Simulation summary

bixbyite scandium sesquioxide / BLYP / a-axis lattice constant 9.974 Å [observed: a = 9.835 Å (296 K, diffraction)]
bcc vanadium metal / vdW-DF2 / a-axis lattice constant 3.043 Å [observed: a = 3.039 Å (293 K)]
K2CuNbS4 [Fddd] / AM05 / a-axis lattice constant 5.509 Å / lattice parameter b 13.274 Å / c-axis length 23.410 Å [observed: a = 5.585, b = 13.132, c = 23.126 Å (diffraction, on the paper's own axes)]
PbBrF [P4/nmm] / revPBE (remark: it relaxed far from the starting structure) / a-axis lattice constant 4.158 Å / c-axis length 11.056 Å [observed: a = 4.188, c = 7.605 Å (tetragonal)]
lacunar spinel GaNb4S8 / revPBE / a-axis lattice constant 10.142 Å [observed: a = 9.985 Å (293 K, diffraction)]
LuRh2 Laves phase / r²SCAN / a-axis lattice constant 7.421 Å [observed: a = 7.412 Å (C15 Cu2Mg type)]
CsCuS6 [P-1] / PBE / a-axis lattice constant 7.622 Å / lattice parameter b 11.432 Å / c-axis length 11.401 Å / α 74.86 ° / crystallographic angle β 83.24 ° / angle between the a and b axes 77.32 °
perovskite gadolinium scandium oxide / LDA / a-axis lattice constant 5.671 Å / lattice parameter b 7.807 Å / c-axis length 5.395 Å [observed: a = 5.742, b = 7.926, c = 5.482 Å (diffraction, on the paper's own axes)]
Tl3AsS4 fangite / LAK / a-axis lattice constant 9.216 Å / lattice parameter b 11.307 Å / c-axis length 9.430 Å [observed: a = 8.894, b = 10.855, c = 9.079 Å (diffraction, on the paper's own axes)]
Fe2TiO4 [Imma] / r²SCAN / a-axis lattice constant 5.841 Å / lattice parameter b 5.932 Å / c-axis length 8.750 Å
Ba2ZnWO6 [Fm-3m] / RPBE / a-axis lattice constant 8.288 Å [observed: a = 8.118 Å (powder XRD)]
BiSbTeSe2 [R3m] / RPBE (remark: it relaxed far from the starting structure) / a-axis lattice constant 4.257 Å / c-axis length 36.793 Å [observed: a = 4.16, c = 29.41 Å (powder XRD of crushed crystals)]
sulvanite Cu3NbSe4 [P-43m] / r2SCAN+D3 / a-axis lattice constant 5.602 Å [observed: a = 5.654 Å (powder)]
K3SbS4 (potassium tetrathioantimonate) [Cmc21] / r2SCAN+D3 / a-axis lattice constant 10.579 Å / lattice parameter b 11.223 Å / c-axis length 7.634 Å [observed: a = 10.731, b = 11.279, c = 7.709 Å (powder, 295 K, synchrotron X-ray diffraction, on the paper's own axes)]
alpha-NbO2 [I41/a] / RPBE / a-axis lattice constant 13.896 Å / c-axis length 6.076 Å [observed: a = 13.71, c = 5.985 Å (tetragonal, superstructure cell of rutile type)]
monoclinic double perovskite Sr2InNbO6 / r2SCAN0 / a-axis lattice constant 5.703 Å / lattice parameter b 5.728 Å / c-axis length 9.886 Å / crystallographic angle β 125.31 ° [observed: a = 5.735, b = 5.742 Å (neutron powder diffraction, on the paper's own axes)]
Cu2MnIn [Fm-3m] / rVV10 / a-axis lattice constant 6.223 Å [observed: a = 6.186 Å (L2_1 (Heusler))]
L12 PdCu3 / MS2 / a-axis lattice constant 3.655 Å [observed: a = 3.7 Å (L1_2 (AuCu3 type), composition approximate)]
Pr2Te4O11 [C2/c] / vdW-DF-cx / a-axis lattice constant 12.668 Å / lattice parameter b 5.217 Å / c-axis length 16.285 Å / crystallographic angle β 106.45 °
fcc elemental rhodium / PBE / a-axis lattice constant 3.830 Å [observed: a = 3.803 Å (296 K, X-ray diffraction)]
ScAu [Pm-3m] / r²SCAN / a-axis lattice constant 3.383 Å [observed: a = 3.369 Å (experimental lattice constant quoted from earlier work)]
Th2Se5 [Pbcn] / PBE / a-axis lattice constant 8.018 Å / lattice parameter b 10.779 Å / c-axis length 8.020 Å [observed: a = 7.922, b = 10.716, c = 7.938 Å (diffraction, on the paper's own axes)]
chalcopyrite silver aluminum ditelluride / r2SCAN+rVV10 / a-axis lattice constant 6.344 Å / c-axis length 12.019 Å [observed: a = 6.308, c = 11.854 Å (chalcopyrite)]
scheelite-type lead molybdenum oxide / AM05 / a-axis lattice constant 5.452 Å / c-axis length 12.100 Å [observed: a = 5.435, c = 12.108 Å (scheelite-type tetragonal, single crystal, 293 K, single-crystal XRD)]
Rh2Si [Pnma] / optB88-vdW / a-axis lattice constant 5.529 Å / lattice parameter b 3.963 Å / c-axis length 7.406 Å [observed: a = 5.41, b = 3.93, c = 7.38 Å (X-ray diffraction, on the paper's own axes)]
CsCl-type CsBr [Pm-3m] / PBEsol / a-axis lattice constant 4.242 Å [observed: a = 4.296 Å (CsCl type)]
Eu3Sb4S9 [Pnma] / RPBE (remark: it relaxed far from the starting structure) / a-axis lattice constant 16.914 Å / lattice parameter b 4.079 Å / c-axis length 25.071 Å [observed: a = 16.495, b = 4.031, c = 23.843 Å (diffraction, on the paper's own axes)]
Cs2MgSn3Se8 [P212121] / vdW-DF2 / a-axis lattice constant 8.161 Å / lattice parameter b 13.253 Å / c-axis length 19.326 Å [observed: a = 7.905, b = 12.766, c = 18.474 Å (293 K, diffraction, on the paper's own axes)]
Ba3Er2P4S16 [Pbcn] / revPBE / a-axis lattice constant 19.794 Å / lattice parameter b 10.586 Å / c-axis length 12.931 Å [observed: a = 19.078, b = 10.241, c = 12.568 Å (293 K, diffraction, on the paper's own axes)]
BeAl2O4 (beryllium aluminium oxide) [Pnma] / revTPSS / a-axis lattice constant 9.443 Å / lattice parameter b 5.498 Å / c-axis length 4.446 Å [observed: a = 9.402, b = 5.475, c = 4.426 Å (diffraction, on the paper's own axes)]
Ba2V4Te3O18 [C2/c] / r2SCANh / a-axis lattice constant 19.829 Å / lattice parameter b 5.680 Å / c-axis length 14.797 Å / crystallographic angle β 99.11 °
geikielite (magnesium titanium trioxide) / r²SCAN / a-axis lattice constant 5.049 Å / c-axis length 13.859 Å [observed: a = 5.054, c = 13.898 Å (ilmenite, ceramic, hexagonal setting, X-ray diffraction)]